Computed values

## wurtzite InN in P63mc, +0.75% shear strain between [11-20] and [0001]
PBE+D3(BJ) results
remark: without LO-TO splitting
highest optical phonon frequency at Γ: 541 cm^-1
measured: InN (F-43m): highest zone-centre phonon 457 cm⁻¹ (film, Raman scattering)

## BaI2 in P-3m1, trigonal
r2SCAN+D3(BJ) results
energy relative to the P-62m phase: 86.97 meV/atom

## MnCoPtPd in Pmmm, orthorhombic
DFT (PBE) results
DOS near E_F (about ±0.2 eV): 1.135 states/eV per atom
⟨v_F⟩: 2.726 10⁵ m/s
DOS spin polarization near E_F: -17.38 %
largest local spin magnetic moment μ_spin: 3.264 Bohr magnetons

## Fe2CoPd in P4/mmm, tetragonal
r2SCAN+rVV10 results
density of states at the Fermi level: 0.855 states/eV per atom
DOS spin polarization near E_F: -68.41 %
largest local spin magnetic moment μ_spin: 3.008 Bohr magnetons

## NiSb2 in Pnnm, +1.2% biaxial strain in the (001) plane
DFT (PBEsol) results
DOS near E_F (about ±0.2 eV): 0.456 states/eV per atom

## CaMnSi in P4/nmm, tetragonal, -0.75% uniaxial strain along [001]
DFT (PBE) results
DOS near E_F (about ±0.2 eV): 0.741 states/eV per atom
DOS spin polarization near E_F: -14.95 %
largest local spin magnetic moment μ_spin: 2.047 Bohr magnetons
measured: unstrained CaMnSi (P4/nmm): ordered moment 2.84 μB (powder, for Mn, neutron diffraction)

## ThCr2Si2-type LaCo2P2 in I4/mmm, spins alternating (100) planes
DFT (PBE) results
volume per atom: 16.1 Å³/atom

## TiC in Fm-3m, cubic, on the lattice of VC
DFT (PBE) results
Poisson's ratio (Hill): 0.252
v_L (polycrystal): 11.36 km/s
transverse sound velocity v_t of the polycrystalline aggregate: 6.545 km/s
Debye temperature from elastic constants: 1041 K
measured: unstrained TiC (Fm-3m): Poisson's ratio 0.19 (ceramic, 298 K, hot-pressed, pulse echo overlap), longitudinal speed of sound 10.03 km/s (298 K), transverse speed of sound 6.1 km/s (ceramic, 96% dense, pulse-echo ultrasonic), Debye temperature 916 K (single crystal)

## ordered HfS0.5Se1.5 in P3m1, trigonal
hybrid DFT (HSE06) results
theoretical E_g: 0.91 eV
measured: HfS0.5Se1.5 (alloy, P-3m1): band gap 1.35 eV (300 K, optical absorption edge)

## La4Y2O9 in C2/m, +1.6% biaxial strain in the (001) plane
DFT (PBE) results
theoretical minimum vertical band gap: 4.011 eV

## tetragonal rutile SnO2
DFT (PBE) results
theoretical minimum vertical band gap: 0.638 eV
measured: band gap 3.6 eV (n-type)

## Mo6PtAl in Pm-3, cubic, +2% uniaxial strain along [001]
EAM (force field) results
volume per atom: 16.4 Å³/atom